Computed values

Pb2HgS2Se (space group P-3m1, trigonal) | r2SCAN meta-GGA | calculated electronic band gap 0.45 eV
iron(II) carbodiimide (space group P-6m2, hexagonal) | PBEsol+SOC | magnetic moment 0.00 μB per atom
intermetallic Y2ErAuZn2 (space group P-3m1, trigonal) | HSE06 hybrid DFT | calculated electronic band gap 0.00 eV
strontium aluminum niobate (space group Fm-3m, cubic) | DFT (PBEsol) | average volume per atom 11.7 Å3/atom
BaSr3Sn4O12 (barium strontium tin oxide) (space group P4/mmm, tetragonal) | DFT (PBEsol) | θD^el 527.3 K
intermetallic Pd2Cu2Zn (space group I4/mmm, tetragonal) | r2SCAN meta-GGA | formation energy -0.31 eV per atom
In4Se3S3 (space group Cm, monoclinic) | HSE06+D3(BJ) | hole effective mass (harmonic mean over directions) 0.611 m0 | frequency of the highest optical mode at Γ in the computed cell 310.2 cm⁻¹ | mixing energy relative to In2S3 and In2Se3 in the Cm structure 6.784 meV per atom
AlSiCN (space group P3m1, trigonal) | HLE17 | calculated smallest valence-to-conduction band gap at the same k-point 4.785 eV
Ga2AlAs3 (gallium aluminum arsenide) (space group P-3m1, trigonal) | GFN1-xTB (tight binding) | average volume per atom 18.6 Å3/atom
Sc4InAl (space group P-6m2) | DFT (PBEsol) | K0 74 GPa
BaMgBO3F (space group P-6, hexagonal) | r2SCAN+D3(BJ)-ATM (remark: without LO-TO splitting) | highest-frequency Γ mode without LO–TO splitting 1249 cm⁻¹
GaSbSSe2 (space group P3m1, trigonal) | rVV10 | DOS within ~0.2 eV of EF 0.051 states/eV per atom
silver zinc phosphate (space group I-4, tetragonal), biaxially strained by -0.8% in the (001) plane | r2SCAN+D3(BJ) | lowest zone-centre optic mode frequency (negative when imaginary) 80.58 cm⁻¹ | relative permittivity εr (electronic contribution, averaged over directions) 2.912 | orientationally averaged refractive index in the long-wavelength limit 1.706 | Δn (ne − no) -0.007
IrAgCu3 (space group Cm), +3.6% biaxial strain in the (001) plane | r2SCAN meta-GGA | lowest zone-centre optic mode frequency (negative when imaginary) 53.12 cm⁻¹
diphosphorus triselenide (space group P-3m1, trigonal) | optB88-vdW | lowest zone-centre optic mode frequency (negative when imaginary) -35.96 cm⁻¹
CaSnO3 (space group Imma) | MACE-MPA-0+D3(BJ) (machine-learned potential) | average volume per atom 12.7 Å3/atom [measured: CaSnO3 (Pm-3m): volume 10.97 Å³/atom (diffraction)]
intermetallic Mg2Ni3PdAl2 (space group I4mm, tetragonal) | HSE06 hybrid DFT | average volume per atom 13.4 Å3/atom
Mg5PdIn (space group P4/mmm) | PET-MAD-S 1.6 (machine-learned potential) | average volume per atom 21.1 Å3/atom
In5As4Sb (space group I-4m2) | PET-OMAD-S (machine-learned potential) | average volume per atom 29.5 Å3/atom
YSeH (space group P63/mmc, hexagonal) | PET-OMat-S (machine-learned potential) | formation energy -1.44 eV per atom
InAl4SbAs4 (space group Imm2), +0.5% biaxial strain in the (001) plane | sX-LDA | calculated electronic band gap 1.24 eV
NaAg2ScCl6 (sodium silver scandium chloride) (space group R3, rhombohedral) | r2SCAN+SOC (remark: doubtful) | hole effective mass (harmonic mean over directions) 3.466 m0
intermetallic Hf4RhCd (space group P4/mmm, tetragonal) | PET-MAD-S 1.6 (machine-learned potential) | stiffness matrix element C44 80.73 GPa | Poisson's ratio νH in the Hill approximation 0.314 | polycrystalline P-wave velocity 3.737 km/s | polycrystalline transverse sound velocity 1.946 km/s | θD^el 238.3 K
KAgPbF6 (potassium silver lead fluoride) (space group P312, trigonal) | SevenNet-0 (machine-learned potential) (remark: without LO-TO splitting) | highest-frequency Γ mode without LO–TO splitting 409 cm⁻¹